With DFT (r2SCAN), we obtain for an In substitutional on Bi in BiNiTe (P3m1) (1 out of 9) a unit-cell parameter a of 3.926 Å, a unit-cell edge length c of 5.423 Å, an average nearest-neighbor distance at the 3-coordinate dopant site of 2.705 Å and a change in average atomic volume of -0.634 %. Calculations on ZrHfSSe3 (P3m1) with DFT (PBEsol) yield a calculated width of the largest electronic gap close to EF of 0.228 eV and a calculated HOMO-LUMO energy gap ΔEHL of 0.228 eV. Calculations on Ca2KRbSb2 (P4mm) with DFT (PBEsol) yield an orientationally averaged effective hole mass (harmonic average) of 2.490 m₀. With WC, we obtain for MnCu2SiS4 (I-42m) a maximum local spin moment of 4.109 μ_B. Experimentally, MnCu2SiS4 (Pmn21) has an ordered moment of 4.1 μB (for Mn, 2 K, neutron powder diffraction).